DFT results

HSEsol predicts that Rb2NaBiF6 [Fm-3m] has a calculated least direct gap of 6.39 eV, a density of 4.78 g/cm³ and an energy above competing phases of 21 meV/atom.

DFT (PBE) gives zinc-blende common salt a volume of 30.6 Å³ per atom. As measured, NaCl (Fm-3m) has a volume of 22.43 Å³/atom (diffraction).

r2SCAN fit to orders predicts that Ru$_2$SrO$_6$ [P$\bar{3}$1m, trigonal] (transition: Néel) has a Curie-Weiss temperature by the fit to orders of -1116 K, a magnon bandwidth by the fit to orders of 158 meV and a magnon speed by the fit to orders of 53.4 km/s.

DD-RSH-CAM gives KNaB$_2$F$_8$ [R32, rhombohedral] a calculated excess of the least direct gap over the band gap by DD-RSH-CAM of 0.00 eV.

r2SCAN+rVV10 predicts that CuPbF$_3$ [P6$_3$, hexagonal] has a net magnetic moment of 0.00 μB per atom.

r2SCAN meta-GGA gives PtLa [Cmcm, orthorhombic] a net magnetic moment of 0.00 μB per atom.

r2SCAN+rVV10 gives VBrCl [P3m1] a largest atomic moment of 2.45 μB, a magnetisation of 0.00 T and a lead of parallel spins over the best other order of -43 meV per magnetic atom.

r2SCAN meta-GGA gives CuAg$_2$O$_4$ [P4/m, tetragonal] a density of 5.57 g/cm³, an energy above competing phases of 112 meV/atom, a cohesive energy of 3.23 eV/atom and a states at Fermi level of 0.43 per eV per atom.

r2SCAN+rVV10 predicts that FeBaON [P3$_1$, trigonal] has a volume of 16.5 Å³ per atom.

r2SCAN+rVV10 predicts that FeCu$_3$Cl$_6$ [R$\bar{3}$, rhombohedral] has a density of 4.04 g/cm³ and a cohesive energy of 3.35 eV/atom.

HSE06 hybrid DFT gives HgMgTe$_2$ [P$\bar{4}$m2, tetragonal] a volume of 34.5 Å³ per atom.

HSE06 hybrid DFT predicts that NbLi$_2$CsSe$_4$ [P$\bar{4}$2m, tetragonal] has a net magnetic moment of 0.00 μB per atom.

r2SCAN+U gives NiCsO$_2$ [Pna2$_1$, orthorhombic] a volume of 17.7 Å³ per atom.

HSE06 hybrid DFT gives CuLi$_2$N [Pbcm, orthorhombic] a calculated band gap of 1.26 eV.

DFT (PBE) gives Li2Ba2Te3 [R-3m] a net magnetic moment of 0.00 μB per atom.

HSE06 hybrid DFT gives CsC$_2$N$_3$ (caesium dicyanamide) [P$\bar{6}$2m, hexagonal] a calculated least direct gap of 4.10 eV.

HSE06 hybrid DFT predicts that Zn$_3$K$_2$Se$_4$ [C222, orthorhombic] has a formation energy of -1.01 eV per atom.

HSE06 hybrid DFT gives K$_5$RbO$_3$ [I$\bar{4}$m2, tetragonal] a calculated band gap of 1.78 eV.

r2SCAN meta-GGA gives ScB3C [Cmmm] a density of 3.03 g/cm³, an energy above competing phases of 423 meV/atom, a cohesive energy of 6.19 eV/atom and a states at Fermi level of 0.46 per eV per atom.

r2SCAN meta-GGA predicts that ZrRu2Zn [Fm-3m] has a density of 9.75 g/cm³, an energy above competing phases of 102 meV/atom, a cohesive energy of 5.25 eV/atom and a states at Fermi level of 1.27 per eV per atom.

GW (G0W0@r2SCAN) predicts that Sr$_3$TeS$_2$ [P$\bar{3}$m1, trigonal] (start: r²SCAN) has a calculated band gap of 3.27 eV.

r2SCAN+rVV10 predicts that CdHg$_2$Cs$_2$Te$_4$ [Ibam, orthorhombic] has a calculated band gap of 1.58 eV.

r2SCAN+rVV10 gives IrTiCaO$_6$ [P2$_1$, monoclinic] a largest atomic moment of 0.86 μB, a magnetisation of 0.00 T, a size of the spin polarisation at Fermi level of 0.0 % and a lead of parallel spins over the best other order of -155 meV per magnetic atom.

HSE06 hybrid DFT gives Ti$_3$Li$_4$O$_8$ [P2, monoclinic] a calculated band gap of 3.84 eV.